Calculated properties

1. C$_{10}$H$_{12}$N$_{2}$O$_{2}$S (P-1): r2SCAN r²SCAN energy gap without spin-orbit interaction 3.50 eV
2. TlNi$_{2}$S$_{3}$ (R-3m): r2SCAN r²SCAN energy gap without spin-orbit interaction 0.63 eV
3. Cs$_{2}$RbTl$_{3}$Br$_{6}$ (C2/m): r2SCAN r²SCAN energy gap without spin-orbit interaction 3.58 eV
4. Rb$_{2}$SBr$_{6}$ (Fm-3m): r2SCAN r²SCAN energy gap without spin-orbit interaction 1.49 eV
5. RbSrScF$_{6}$ (Imma): r2SCAN r²SCAN energy gap without spin-orbit interaction 6.78 eV
6. C$_{15}$H$_{20}$Cl$_{2}$SiZr (P-1): r2SCAN r²SCAN energy gap without spin-orbit interaction 3.08 eV
7. Na$_{2}$CdSiO$_{4}$ (I-4): r2SCAN r²SCAN energy gap without spin-orbit interaction 2.99 eV
8. C$_{6}$H$_{8}$N$_{2}$ (P2$_{1}$/c): r2SCAN r²SCAN energy gap without spin-orbit interaction 2.80 eV
9. Sc$_{2}$S$_{3}$ (Pnma): r2SCAN r²SCAN energy gap without spin-orbit interaction 1.73 eV [lab value: Sc2S3 (Fddd): band gap 2.8 eV]
10. Cd$_{8}$Te$_{7}$Se (F-43m): r2SCAN r²SCAN energy gap without spin-orbit interaction 1.02 eV
11. RbSrGeCl5 (C2/c): r2SCAN r²SCAN energy gap without spin-orbit interaction 4.23 eV
12. C$_{12}$H$_{12}$AgNO$_{3}$S (P2$_{1}$): r2SCAN r²SCAN energy gap without spin-orbit interaction 2.69 eV
13. Ra$_{2}$HgSn (Fm-3m): r2SCAN r²SCAN energy gap without spin-orbit interaction 0.26 eV
14. C$_{14}$H$_{16}$ClNO$_{2}$ (P2$_{1}$): r2SCAN r²SCAN energy gap without spin-orbit interaction 4.48 eV
15. NaMgAlCl$_{6}$ (P-31c): r2SCAN r²SCAN energy gap without spin-orbit interaction 5.81 eV
16. LiSrBi (Pnma): r2SCAN r²SCAN energy gap without spin-orbit interaction 0.94 eV
17. RbCa$_{2}$ReN$_{4}$ (Pmn2$_{1}$): r2SCAN r²SCAN energy gap without spin-orbit interaction 3.21 eV
18. Ba$_{2}$SnTe$_{4}$ (P2$_{1}$/c): r2SCAN r²SCAN energy gap without spin-orbit interaction 1.07 eV
19. SnS$_{2}$ (R-3m): r2SCAN r²SCAN energy gap without spin-orbit interaction 1.61 eV [lab value: SnS2 (2H polytype, hexagonal layered, P-3m1): band gap 2.25 eV (single crystal, 300 K, FTIR optical absorption)]
20. Th$_{2}$O(PO$_{4}$)$_{2}$ (Cmce): r2SCAN r²SCAN energy gap without spin-orbit interaction 5.76 eV
21. KP$_{4}$N$_{7}$ (Pmn2$_{1}$): r2SCAN r²SCAN energy gap without spin-orbit interaction 4.75 eV
22. LiTl2InF6 (Fm-3m): r2SCAN r²SCAN energy gap without spin-orbit interaction 4.47 eV
23. CaSc2TiO6 (R3): r2SCAN r²SCAN energy gap without spin-orbit interaction 3.92 eV
24. LaSCl (P4/nmm): r2SCAN r²SCAN energy gap without spin-orbit interaction 3.19 eV